We ran HSE06 hybrid DFT on Ti2S (P63/mmc, hexagonal) (on the lattice of Ti2Se) and found that its elastic constant C33 is 244.1 GPa, its elastic constant C44 is 86.27 GPa, its Poisson's ratio (Hill average) is 0.270, its longitudinal speed of sound in a polycrystal is 6.434 km/s, its transverse speed of sound in a polycrystal is 3.613 km/s and its elastic Debye temperature is 464.1 K.
We ran MVS on Cr4Zn2CP (P-3m1) (remark: doubtful) and found that its net moment is 0.63 μB per atom.
We ran DFT (PBEsol) on LuScO3 (R3c, rhombohedral) (remark: doubtful: two programs disagree under PBEsol) and found that its mean electron mass is 0.78 electron masses.
When PdNi6Ge4 (P3m1) is calculated with MACE-MPA-0 (machine-learned potential), the shear modulus (Hill average) is 25.81 GPa, the Young's modulus (Hill average) is 72.93 GPa, the elastic constant C11 is 210.4 GPa, the elastic constant C12 is 159.4 GPa, the elastic constant C13 is 112.1 GPa and the elastic constant C33 is 138.5 GPa.
When tetragonal Sr3Ru2O7 (+1% biaxial strain in the (110) plane) is calculated with HISS, the calculated band gap is 0.00 eV.
We ran r2SCAN meta-GGA on Ga2AlBP3Sb (P3m1) (-0.75% biaxial strain in the (0001) plane) and found that its lattice constant a is 3.779 Å, its lattice constant c is 12.81 Å, its density is 4.108 g/cm³, its mean distance to the nearest neighbour is 2.306 Å, its shortest distance from Sb to its first shell of neighbours is 2.302 Å and its longest distance from Sb to its first shell of neighbours is 2.508 Å.
When Sc4CdCu2Zn (R-3m, rhombohedral) (+1.5% biaxial strain in the (0001) plane) is calculated with BEEF-vdW, the density of states within about 0.2 eV of the Fermi level is 0.968 states/eV per atom.
When YV2Ru3 (P4/mmm, tetragonal) is calculated with r2SCAN meta-GGA, the volume is 15.5 Å³ per atom.
When unstrained ScPO4 (I41/amd) is measured, the optical gap is 7.0 eV (single crystal, excitonic). We ran DFT (PBEsol) on zircon-type ScPO4 (I41/amd, tetragonal) (+2.4% uniaxial strain along [100]) and found that its calculated band gap is 4.63 eV.
When Zr2PtNiSi4 (Cmc21, orthorhombic) (Cmc21 order with 50% unlike pairs) is calculated with DFT (PBEsol), the calculated band gap is 0.00 eV.
We ran DFT (PBEsol) on Ca2C3 (Pnnm) and found that its volume is 16.6 Å³ per atom.
We ran r2SCAN meta-GGA on PtCo3Al4 (Im-3m, cubic) and found that its energy of formation is -0.65 eV per atom.
When ZrFePd2 (I4/mmm, tetragonal) is calculated with r2SCAN meta-GGA, the density of states within about 0.2 eV of the Fermi level is 0.583 states/eV per atom, the mean Fermi velocity is 4.347 10⁵ m/s, the spin polarisation near the Fermi level is -46.09 %, the shear modulus (Hill average) is 62.30 GPa, the Young's modulus (Hill average) is 165.5 GPa and the elastic constant C11 is 199.3 GPa.
We ran PET-OMAD-S+D3(BJ) (machine-learned potential) on InGaSeTe (R3m) (remark: without LO-TO splitting) and found that its top optical phonon is 256 cm⁻¹.
We ran SevenNet-l3i5 (machine-learned potential) on Ta8Mo (I4/mmm, tetragonal) and found that its elastic constant C44 is 26.84 GPa, its Poisson's ratio (Hill average) is 0.431, its longitudinal speed of sound in a polycrystal is 3.929 km/s, its transverse speed of sound in a polycrystal is 1.363 km/s and its elastic Debye temperature is 176.0 K.
When Hf4C3O (Cmmm, orthorhombic) is calculated with DFT-LDA, the density of states within about 0.2 eV of the Fermi level is 0.225 states/eV per atom.